First-principles data

Compound	Space group	System	Functional	Remark	Result	experimental value
InGaAlP3	Cmc21, #36	-	DFT (r2SCAN)	-	energy of formation -0.53 eV/atom	-
Pt2Cu2AsPS4	Cm, #8	pressure: 8 GPa	r²SCAN+SOC	-	volume 16.1 Å³/atom	-
Hf4SiC2As	P-6m2	-	PET-OMat-S (machine-learned potential)	-	energy of formation -0.91 eV/atom	-
AlIn2N3	Imm2	-	PET-OMAD-S (machine-learned potential)	-	energy of formation -0.47 eV/atom	-
Y2Pt3PdSi2	P3m1, #156	-	hybrid DFT (HSE06)	-	density of states within about 0.2 eV of the Fermi level 0.343 states/eV per atom	-
Ti3Ru	Pm-3n, #223	-	hybrid DFT (HSE06)	-	calculated band gap 0.00 eV	-
CaIn2SiGe	C2/m, #12	-	DFT (PBEsol)	-	bulk modulus 52 GPa	-
LaCO3F	P-62m, #189	+3.6% shear deformation between [0001] and [11-20]	DFT (PBEsol)	-	lowest optical phonon at the zone centre (negative if imaginary) 53.79 cm⁻¹; mean electronic relative permittivity 3.365; long-wavelength refractive index (mean over directions) 1.834	-
TiPtPd	P4/nmm, #129	-	HSE12s	-	density of states within about 0.2 eV of the Fermi level 0.414 states/eV per atom	-
wurtzite CdTe	P63mc, #186	(11-20)-plane biaxial strain: +3%, cell clamped out of plane	SevenNet-l3i5 (machine-learned potential)	-	energy relative to the unstrained cell 15.15 meV/atom; mean in-plane stress, positive in tension 2.041 GPa	-
HHgOF	Pnma	-	AM05	-	hole mass (harmonic mean over directions) 1.466 m_e	-
Al5Bi3Se3	Pmm2, #25	-	PBEsol+D3(BJ)	-	energy of formation -0.17 eV/atom	-
MgZnCdSe3	P21, #4	-	DFT (r2SCAN)	-	bulk modulus 55 GPa	-
Co2B	I4/mcm, #140	-	TM	-	net moment 0.77 μB/atom	saturation moment per atom = 0.507 μB (Al2Cu type, bulk magnetic measurements)
TaMo	Fd-3m, #227	-	DFT (r2SCAN)	-	density 13.81 g/cm³; mean distance to the nearest neighbour 2.786 Å; lattice constant a 6.434 Å; mean distance from the Ta site to its 8 nearest neighbours 2.786 Å	-
CGe8Si3	P3m1, #156	-	GFN1-xTB (tight binding)	-	volume 21.5 Å³/atom	-
YbNi4Cd	F-43m, #216	(111) biaxial strain, ε = -3%	rev-vdW-DF2	-	density of states within about 0.2 eV of the Fermi level 1.144 states/eV per atom; energy relative to the unstrained cell 21.06 meV/atom; mean in-plane stress, positive in tension -8.546 GPa	-
HfWC	P31m	-	DFT (PBEsol)	-	lowest optical phonon at the zone centre (negative if imaginary) 103.5 cm⁻¹; resistivity from phonons at 300 K (in the basal plane) 63.78 μΩ cm; resistivity from phonons at 300 K (along c) 79.08 μΩ cm; electron-phonon coupling constant λ 0.358; electrons' mean free path at 300 K 4.211 nm	-
KAuSe2	P4/mbm, #127	(100) biaxial strain, ε = -3%	BEEF-vdW	-	energy relative to the unstrained cell 9.608 meV/atom; mean in-plane stress, positive in tension -1.753 GPa	-
HfTeH2	R-3m	-	r²SCAN+rVV10	-	energy of formation -0.62 eV/atom	-
BaMgPt2In	I-4m2, #119	fixed BaMgPt2Al cell	hybrid DFT (HSE06)	-	calculated band gap 0.00 eV	-
AgCNS	Pnnm, #58	(001)-plane biaxial strain: +1.5%, cell clamped out of plane	DFT (r2SCAN)	-	lowest optical phonon at the zone centre (negative if imaginary) 15.14 cm⁻¹	-
Hf3ZrTi2Au3Cu3	Cmm2, #35	+1.2% uniaxial strain parallel to [001]	HISS	-	volume 17.4 Å³/atom	-
NbMoVCrC2	P4mm	-	HSEsol	-	lowest optical phonon at the zone centre (negative if imaginary) 171.6 cm⁻¹	-
RbHS	P21/m, #11	(010) biaxial strain, ε = -1.5%	PET-MAD-S 1.6 (machine-learned potential)	-	volume 25.7 Å³/atom	-
Ga2AlSbAs2	Cm, #8	-	hybrid DFT (HSE06)	doubtful: it includes the strain energy of another functional's geometry	energy of formation -0.42 eV/atom	-
Bi2InO4F	C2/m	-	r²SCAN+D3(BJ)	without LO-TO splitting	top optical phonon 523 cm-1	-
beta-Ga2Se3	-	(010) biaxial strain, ε = +4.5%	DFT (r2SCAN)	without LO-TO splitting	top optical phonon 274 cm-1	-
AuAlS2	Pccm, #49	-	r²SCAN+D3(BJ)	-	mean electron mass 0.35 m_e	-
B20 RuGe	P213	-	hybrid DFT (HSE06)	doubtful	calculated smallest direct gap 0.675 eV	band gap = 0.15 eV (B20 cubic, ceramic, electrical resistivity)
NiC2N2SeS	Cm	-	rVV10	-	hole mass (harmonic mean over directions) 0.735 m_e; shear modulus (Hill average) 12.57 GPa; Young's modulus (Hill average) 32.78 GPa; highest zone-centre vibration of the computed cell 2105 cm⁻¹; largest spin moment on one atom 1.304 μB; energy of mixing from NiC2N2S2 and NiC2N2Se2 in the C2/m structure 1.789 meV/atom	-
SrAg3Al2	P6/mmm, #191	-	hybrid DFT (HSE06)	-	highest zone-centre vibration of the computed cell 278.3 cm⁻¹	-